First-principles data

Compound	Space group	System	Theory	Remark	Result	experiment
NaCNS(010) surface	#62	10.0 Å film	LDA	-	E_vac − E_CBM 1.86 eV	-
Ba3Fe2InO9	#164	neutral iron-site vacancy, 30-atom cell	HSE06	-	maximum spin magnetic moment on a single atom 3.052 μ_B	-
Rh4Al	#87	-	PBEsol	-	N(E) within ~0.4 eV of EF 0.952 states/eV per atom; polycrystalline shear modulus in the Voigt-Reuss-Hill approximation 118.1 GPa; E_Hill 306.7 GPa; elastic constant C11 375.4 GPa; elastic constant C12 191.6 GPa; elastic constant C13 199.2 GPa	-
Ca2Rh2SnSiN2	#11	-	HSE06	-	mean atomic volume 17.4 Å^3/atom	-
Ba8Sb3AsH4	#107	-	PET-MAD-S 1.6 (machine-learned potential)	-	formation energy -1.11 eV per atom	-
Zr3NbC2N2	#166	-	r2SCAN	-	N(E) within ~0.4 eV of EF 0.301 states/eV per atom	-
Mg2CdZn3S6	#8	neutral zinc-site vacancy (site 1 of 3), 48-atom cell	r2SCAN	-	mean outward NN displacement Δr around the defect 0.083 angstrom; largest displacement magnitude among host-lattice atoms 0.145 angstrom	-
Ga4Al4As5Sb3	#156	zinc on the gallium site (site 2 of 4), 1 in 12	r2SCAN	-	ΔE_sub 0.48 eV	-
CsYIn2Cl6	#146	neutral yttrium-on-indium antisite (site 2 of 2), 30-atom cell	BLYP	-	net magnetic moment of the simulation cell (spin only) 1.903 μ_B; maximum spin magnetic moment on a single atom 0.632 μ_B	-
Fr2NaAlCl6	Fm-3m	-	PET-MAD-S 1.6 (machine-learned potential)	-	incompressibility 25 GPa	-
SnS2	I41/amd	-	DD-r2SCANH	-	calculated largest spacing between adjacent energy levels near the Fermi level 2.395 eV; calculated energy gap between occupied and unoccupied states 2.395 eV	SnS2 (P-3m1): band gap 2.17 eV
Mo2S2SeTe	Cm	-	MACE-MPA-0+D3(BJ) (machine-learned potential)	without LO-TO splitting	highest optical phonon frequency at Γ 410 cm^-1	-
Ir3Ni5	#65	neutral nickel-site vacancy (site 2 of 3), 32-atom cell	vdW-DF-C09	-	N(E) within ~0.4 eV of EF 1.564 states/eV per atom	-
Pb4Sn4S7Se	#6	neutral lead-site vacancy (site 2 of 4), 32-atom cell, from the pure elements	OFR2	doubtful: it includes the strain energy of another functional's geometry	formation energy E_f 1.43 eV	-
Sr3Ca4	I4/mmm	-	r2SCAN	-	N(E) within ~0.4 eV of EF 1.334 states/eV per atom	-
KB3H8	P21/m	-	evGW0@r2SCAN	-	calculated largest spacing between adjacent energy levels near the Fermi level 9.292 eV; calculated energy gap between occupied and unoccupied states 9.292 eV	-
sillimanite (Al2SiO5)	#62	copper on the aluminum site (6-fold site), 1 in 8	GW (G0W0 from r2SCAN)	doubtful	calculated largest spacing between adjacent energy levels near the Fermi level 3.388 eV	undoped Al2SiO5 (Pnma): band gap 9.1 eV (single crystal, XPS valence edge plus core-level electron energy loss onset)
Rh3Ni2	I4/mmm	neutral Ni-on-Rh antisite (next to 8 Ni and 4 Rh), 25-atom cell	HSE06	doubtful: the cells may be in different spin or electronic states, so their differences needn't come from the stated change	N(E) within ~0.4 eV of EF 0.527 states/eV per atom	-
Si7C	I-42m	(100) surface, 5.2 Å film	HSE06	doubtful: it includes the strain energy of another functional's geometry	surface energy per unit area 1.65 J/m2	-
ZnWO4	#14	-	r2SCAN+SOC	-	mean atomic volume 11.1 Å^3/atom	ZnWO4 (P2/c): volume 11.07 Å³/atom (293 K, diffraction)
TaNbCu3Al3	#99	gold on the copper site (next to 2 Al, 6 Cu, 2 Nb and 2 Ta), 1 in 12	r2SCAN	-	N(E) within ~0.4 eV of EF 0.511 states/eV per atom	-
Ta2Mo(100) surface	#12	8.0 Å film	r2SCAN	-	calculated energy gap 0.00 eV	-
BaSrPtZn	#160	magnesium on the strontium site, 1 in 7	AM05	doubtful: it includes the strain energy of another functional's geometry	ΔE_sub 0.75 eV	-
MgRh2Si	#225	-	PBEsol	-	N(E) within ~0.2 eV of EF 0.340 states/eV per atom; avg. Fermi velocity vF 4.451 10⁵ m/s	-
Pd4AgO8	C2/m	(110) surface, 10.4 Å film	AM05	-	workfunction 6.42 eV	-
LaAgInGa(110) surface	#216	10.0 Å film	HSE06	doubtful	workfunction 3.61 eV	-
FeF2(110) surface	#12	6.5 Å film	PBEsol	not the ground state	E_vac − E_CBM 4.43 eV	-
Rb2Cu2STe	#38	antimony on the sulfur site, 1 in 6	LDA	-	net magnetic moment of the simulation cell (spin only) 1 μ_B; maximum spin magnetic moment on a single atom 0.649 μ_B	-
YGa2AlN4	#25	-	HSE06	-	calculated energy gap 2.86 eV	-
PuRu(110) surface	#221	4.7 Å film	r2SCAN	doubtful	surface energy per unit area 1.19 J/m2	-
V3Ni2	I4/mmm	-	MACE-MPA-0 (machine-learned potential)	-	incompressibility 169 GPa	-
HgZn7S8	Cm	neutral S vacancy (site 3 of 8), 32-atom cell, from the pure elements	MACE-MPA-0+D3(BJ) (machine-learned potential)	-	formation energy E_f 3.97 eV	-